Calculated properties

Compound; Space group; System; Theory; Remark; Result; experimental value
ordered AlSe0.75S0.25; P3m1; neutral native aluminum interstitial (Al_i), 32-atom supercell, referenced to the pure elements; DFT-LDA; doubtful: it includes the strain energy of another functional's geometry; formation energy 1.93 eV; -
TaWS2Se2; P3m1; V substituting for Ta, 1 in 4; DFT (PBEsol); -; "density of states N(E) averaged over approximately EF ± 0.4 eV 0.347 states/eV per atom; spin polarization near the Fermi level -3.89 %; total spin magnetic moment of the cell 1.362 μ_B; maximum atom-resolved spin moment 0.719 μ_B"; -
ordered W0.5Mo0.5S1.25Se0.75; P3m1; selenium-site antimony (Sb_Se) (site 2 of 3), 16.7% Sb doping; PBE+D3(BJ); doubtful; "total spin magnetic moment of the cell 0.344 μ_B; maximum atom-resolved spin moment 0.165 μ_B"; -
TiGa3; Pm-3m; (111) facet, film thickness 9.1 Å; DFT-LDA; -; calculated Eg 0.00 eV; bulk TiGa3 (tetragonal, I4/mmm): band gap 0 eV (a metal, no gap)
ordered MgS0.5Se0.5; P4/mmm; (110) facet, film thickness 5.3 Å; r2SCAN meta-GGA; -; "average nearest-neighbor distance 2.575 Å; separation of the film's two opposite outermost atomic planes 3.119 Å; smallest interatomic separation 2.475 Å"; -
NiSi; -; (001) slab, about 11 Å thick, with germanium in place of the outermost silicon; DFT (PBEsol); -; density of states N(E) averaged over approximately EF ± 0.2 eV 0.402 states/eV per atom; -
HfTaNb2N4; P3m1; neutral antisite tantalum on the hafnium sublattice (Ta_Hf), 32-atom host supercell; r2SCAN meta-GGA; -; "average outward relaxation of the first-neighbor shell around the defect -0.018 Å; max. displacement of host atoms 0.018 Å"; -
ordered Mg0.8Zn0.2O; C2/m; -; DFT (PBE); -; calculated minimum vertical band gap 4.006 eV; -
TaNb2C3; P-3m1; -; DFT (PBEsol); -; formation energy per atom -0.65 eV/atom; -
YSc4AlN6; Cm; -; DFT (PBE); -; formation energy per atom -1.64 eV/atom; -
Si; -; -; HSE06 hybrid DFT; -; calculated minimum vertical band gap 3.315 eV; smallest direct gap 3.37 eV (0 K, at Gamma point)
MoReS4; C2/m; sheet, 1 layer; PET-MAD-S 1.6 (machine-learned potential); doubtful: it includes the strain energy of another functional's geometry; formation energy per atom -0.68 eV/atom; -
MoAs; P63/mmc; neutral missing arsenic atom (v_As), 32-site supercell, μ_Mo at the Mo-rich limit; SevenNet-l3i5 (machine-learned potential); -; formation energy 1.29 eV; -
YB2; -; (11-20) slab, about 10 Å thick, with aluminum in place of the outermost yttrium; DFT (PBEsol); -; electron work function 5.18 eV; -
Bi3SbSe3Te3; Cm; two-dimensional structure, 2-layer slab; PBE+D3(BJ); -; effective mass of electrons 0.10 m₀; -
rhombohedral LaAlO3; R-3c; (11-20) surface, 10.8 Å film; DFT (PBE); -; VBM depth below vacuum 6.15 eV; -
2H-AgCoO2; P63/mmc; -; DFT (PBEsol); -; "lattice constant a 2.843 Å; c 12.24 Å"; -
Ta2AgAl5; P4/mmm; neutral missing silver atom (v_Ag), 32-atom host supercell; r2SCAN meta-GGA; -; "average outward relaxation of the first-neighbor shell around the defect -0.055 Å; max. displacement of host atoms 0.133 Å"; -
Mg5ZnO6; C2/m; -; DFT (PBEsol); -; smallest interatomic separation 2.088 Å; -
HfTi2N3; P-3m1; -; PET-OMat-S (machine-learned potential); -; "elastic modulus C44 168.6 GPa; Poisson's ratio (Hill) 0.256; speed of sound (longitudinal, polycrystalline) 7.287 km s⁻¹; vt (polycrystal) 4.175 km s⁻¹; Debye temperature derived from elastic moduli 633.4 K"; -
C54 TiSi2; Fddd; (010) facet, film thickness 4.1 Å; DFT (PBEsol); -; "average nearest-neighbor distance 2.458 Å; separation of the film's two opposite outermost atomic planes 3.011 Å; smallest interatomic separation 2.436 Å"; -
TaMo3N4; P-6m2; tantalum-site niobium (Nb_Ta), 1-in-4 replacement; DFT (PBEsol); -; "lattice constant a 2.859 Å; c 11.34 Å; mean dopant-site bond length (CN = 6) 2.181 Å; relative change in volume per atom -0.004 %"; -
Co3S4; Fd-3m; Mn substituting for Co (6-fold site), 8.33% Mn; DFT (PBE); doubtful; "lattice constant a 9.330 Å; mean dopant-site bond length (CN = 6) 2.326 Å; relative change in volume per atom 1.207 %"; -
HfZrH4; C2/m; (010) surface, 7.0 Å film; DFT (PBEsol); -; γ_surf 2.14 J m-2; -
ordered AlSb0.25As0.75; P-42m; neutral missing arsenic atom (v_As) (site 1 of 2), biaxial ε∥ = +1.5% on (001), 64 atoms/cell; HSE06 hybrid DFT; doubtful; total spin magnetic moment of the cell 1 μ_B; -
ordered CdTe0.375Se0.625; Cm; -; PET-MAD-S 1.6+D3(BJ) (machine-learned potential); -; enthalpy of mixing ΔH_mix from the P63mc end members CdTe and CdSe 10.93 meV per atom; -
Ru2PtNi; P3m1; (11-20) surface, 5.4 Å film; DFT-LDA; -; calculated Eg 0.00 eV; -
NbNO; I41md; (100) facet, film thickness 3.9 Å; HSE06@PBE; -; calculated minimum vertical band gap 3.367 eV; NbNO (P21/c): band gap 2.3 eV (film, 40 nm, (100) face, absorption edge from transmittance and reflectance)
AgAlCl4; C2/m; two-dimensional structure, 1-layer; DFT-LDA; -; direction-averaged hole mass mh (harmonic mean) 2.165 m₀; -
2H-WSSe; P63mc; two-dimensional structure, 3-layer slab; r2SCAN meta-GGA; doubtful; VBM depth below vacuum 3.82 eV; -
cubic ZrC; -; neutral missing zirconium atom (v_Zr), 32-atom host supercell; LDA (VWN); -; density of states N(E) averaged over approximately EF ± 0.4 eV 0.270 states/eV per atom; -
KAgSb2S4; C2; (100) facet, film thickness 17.1 Å; PBE+D3; -; VBM depth below vacuum 4.95 eV; -